DFT results

crystal  symmetry  system  measured  functional  remark  result
WTiO4  Pnc2  neutral tungsten vacancy defect, 24-atom supercell  -  DFT-PBEsol  -  average outward relaxation of the first-neighbor shell around the defect 0.175 Å; displacement d_max of the most displaced host atom 0.298 Å
sudovikovite (platinum diselenide)  -  atomically thin sheet, 2L  -  r²SCAN+D3(BJ)  -  ionisation energy 5.3 eV
(010) CoFe surface  Cmmm  t_film = 12.1 Å  -  DFT-PBE  -  magnetization M 2.2 μ_B/atom
fluorite-type PtGa2  Fm-3m  -  -  DFT (LDA)  doubtful  DOS within ~0.4 eV of EF 0.373 states/eV per atom
ordered Sc0.75Al0.25N  C2/m  neutral aluminum vacancy defect, 32-atom supercell  -  DFT-PBEsol  doubtful: the moment doesn't fit the electron count, so bands are partly filled on this k-mesh  net spin magnetic moment per cell 1.199 μB; maximum atom-resolved spin moment 0.127 μB
TaVC2  R-3m  (10-10) surface, 3.5 Å film  -  DFT-r2SCAN  -  DOS within ~0.2 eV of EF 0.533 states/eV per atom
indium antimonide  -  neutral antimony-on-indium antisite defect, 32-atom supercell  -  DFT-HSE06  -  net spin magnetic moment per cell 0.000 μB; maximum atom-resolved spin moment 0.000 μB
ordered Mg0.5Zn0.5O  R-3m  -  -  DFT-PBE  -  mean atomic volume 10 Å3/atom
zinc chloride  P4_2/nmc  gallium substituting for zinc, 1/8 substitution  -  PBE+D3  doubtful: it includes the strain energy of another functional's geometry  energy of substitution 1.2 eV
(110) mercury telluride surface  F-43m  t_film = 13.8 Å  HgTe (F-43m): ionisation energy 5.5 eV (photoelectric threshold)  DFT-PBEsol  -  ionisation energy 4.8 eV
ordered AlP0.5As0.5  R3m  selenium substituting for phosphorus, 1/7 substitution  -  SevenNet-l3i5 (machine-learned potential)  -  energy of substitution -0.1 eV
Sn3S2Se4  R3  sheet, 1 layer  -  PBE+D3  doubtful  ionisation energy 6.2 eV
ordered AlSe0.5S0.5  P6_3mc  atomically thin sheet, 3L  -  PBEsol+D3(BJ)  doubtful  ionisation energy 5.7 eV
L11 PtCu  -  neutral platinum-on-copper antisite defect, 32-atom supercell  -  DFT-PBE  -  DOS within ~0.4 eV of EF 0.596 states/eV per atom
(010) ordered Sb2Se1.5Te1.5 surface  C2/m  t_film = 4.2 Å  -  SevenNet-l3i5+D3(BJ) (machine-learned potential)  -  E_surf 0.4 J m⁻²
YScInN3  P3m1  neutral nitrogen self-interstitial, 24-atom supercell  -  DFT-PBEsol  -  displacement d_max of the most displaced host atom 0.633 Å
(10-10) LiAg3 surface  P6_3/mmc  t_film = 9.8 Å  -  DFT-r2SCAN  doubtful  DOS at EF 0.275 states/eV per atom
NbSSe  R3m  sheet, 4 layers  -  optB88-vdW  doubtful  WF 5.9 eV
MoGe2  Pnma  -  a = 6.343, b = 3.451, c = 8.582 Å (diffraction, on the paper's own axes); MoGe2 (β, MoSi2 type, I4/mmm): density 8.91 g/cm³ (calculated from X-ray cell)  DFT-PBEsol  -  lattice constant a 6.324 Å; cell parameter along the b axis 3.436 Å; c-axis lattice parameter 8.553 Å; density ρ 8.621 g/cc; average nearest-neighbour interatomic distance 2.578 Å; shortest interatomic distance 2.529 Å
(110) palladium surface  -  t_film = 8.2 Å  Pd (fcc, Fm-3m): mean surface energy 2.1 J/m²  SevenNet-l3i5 (machine-learned potential)  -  E_surf 1.3 J m⁻²
ordered NbAs0.5P0.5  Imm2  -  -  DFT (LDA)  -  lattice constant a 3.342 Å; cell parameter along the b axis 3.385 Å; c-axis lattice parameter 11.40 Å; density ρ 7.513 g/cc; average nearest-neighbour interatomic distance 2.531 Å; shortest interatomic distance 2.506 Å
(11-20) Pb3C2Ge surface  P3m1  t_film = 8.0 Å  -  DFT-PBE  -  E_surf 0.5 J m⁻²
(001) Ru2Al3 surface  I4/mmm  t_film = 14.3 Å  -  BLYP  -  WF 2.7 eV
(110) chalcopyrite copper aluminum diselenide surface  I-42d  t_film = 7.9 Å  -  MACE-MPA-0 (machine-learned potential)  -  E_surf 0.4 J m⁻²
ordered Sc0.5In0.5N  P-3m1  neutral scandium vacancy defect (site 1 of 2), 36-atom supercell  -  revPBE  -  maximum atom-resolved spin moment 0.234 μB
(11-20) ordered GaAs0.5Sb0.5 surface  P3m1  t_film = 4.2 Å  bulk GaAs0.5Sb0.5 (alloy, F-43m): band gap 0.81 eV  DFT-PBE  -  computed direct band gap 1.513 eV
Pd3PtGe2Si2  Pm  -  -  DFT-PBEsol  -  mean atomic volume 15 Å3/atom
CsCd4As3  R-3m  -  -  DFT-r2SCAN  -  lattice constant a 4.516 Å; c-axis lattice parameter 38.51 Å; density ρ 5.913 g/cc; average nearest-neighbour interatomic distance 2.813 Å; shortest interatomic distance 2.655 Å
Sb6Se2Te7  C2/m  atomically thin sheet, 2L  -  r²SCAN+D3(BJ)  -  ionisation energy 5.0 eV
(010) orthorhombic nickel germanide surface  Pnma  t_film = 5.2 Å  -  PBE+rVV10L  -  computed energy band gap 0.0 eV
ScTaO4  C2/c  (010) surface, 10.8 Å film  -  DFT-r2SCAN  -  ionisation energy 6.8 eV
(100) HfTiGeSi3 surface  C2  t_film = 4.3 Å  -  DFT-PBEsol  -  E_surf 1.7 J m⁻²